Calculated properties

Crystal & Symmetry & Case & Method & Remark & Result & measured \\
\hline
bandylite (BClCuH4O4) & - & Ge-for-B substitution, site fraction 1/4 & WC & doubtful: it includes the strain energy of another functional's geometry & substitution energy 2.64 eV & - \\
AsAuTe & Pnma, no. 62 & - & r2SCAN & doubtful: it includes the strain energy of another functional's geometry & energy of formation 0.01 eV per atom & - \\
Au2GaY3 & P4/mmm, no. 123 & Sc-for-Y substitution (next to 4 Au and 4 Ga), site fraction 1/12 & HLE17 & - & density of states within about 0.4 eV of the Fermi level 0.835 states/eV per atom & - \\
O4SiTi & I41md, no. 109 & - & GW (G₀W₀@HSE06) & - & theoretical band gap 3.84 eV & - \\
AlInMgO4 & Cm, no. 8 & neutral Al-site vacancy (4-fold site), 28-atom cell, μi = μi(pure element) & SevenNet-l3i5 (machine-learned potential) & - & defect formation energy 10.03 eV & - \\
CuIr2Ta & I4/mmm, no. 139 & Pd-for-Ir substitution, site fraction 1/16 & HSE06 & - & density of states within about 0.4 eV of the Fermi level 0.344 states/eV per atom & - \\
LaRhPdIn2 & P4/nmm & - & PBEsol & - & theoretical band gap 0.00 eV & - \\
Ga2In3N8Sc3 & C2/m, no. 12 & C-for-N substitution (site 5 of 5), site fraction 1/24 & DD-r²SCANH & doubtful & theoretical widest gap near the Fermi level 1.235 eV & - \\
Ba4NaO12Ta3 & Im-3m, no. 229 & - & r²SCAN+rVV10 & doubtful & hole mass (harmonic mean over directions) 3.464 m_e & - \\
Co2Cr9Ir & Immm, no. 71 & - & PBEsol & - & energy of formation 0.09 eV per atom & - \\
AuGaTe2 & P1 & I substituting for Te (site 1 of 4), 1 in 12 & r²SCAN+D3(BJ) & doubtful & substitution energy 0.16 eV & - \\
CoRu5W2 & Amm2, no. 38 & Zr-for-W substitution (site 1 of 2), site fraction 1/8 & HSE06 & doubtful: it includes the strain energy of another functional's geometry & substitution energy 0.01 eV & - \\
Nb3Mo & P4/mmm & - & r2SCAN & - & lattice constant a 4.607 Å; lattice constant c 3.255 Å; density 9.006 g/cm³; mean distance to the nearest neighbour 2.820 Å; mean distance from Mo to its 8 nearest neighbours 2.820 Å & - \\
8H-CSi & - & Zn-for-Si substitution (site 4 of 4), 3.12% Zn substitution & HSE06 & doubtful & theoretical widest gap near the Fermi level 1.292 eV; net spin moment of the cell 0.500 μB; largest spin moment on one atom 0.090 μB & undoped CSi (8-layer polytype, P63mc): band gap 2.8 eV (optical) \\
Ti3IrO & I4/mcm & Sb substituting for Ir, 1 in 8 & r²SCAN+rVV10 & - & density of states within about 0.4 eV of the Fermi level 0.747 states/eV per atom & - \\
Cs2LiCrBr6 & P-3m1 & (10-10) surface, 6.4 Å film & HSE06 & - & largest spin moment on one atom 2.965 μB & - \\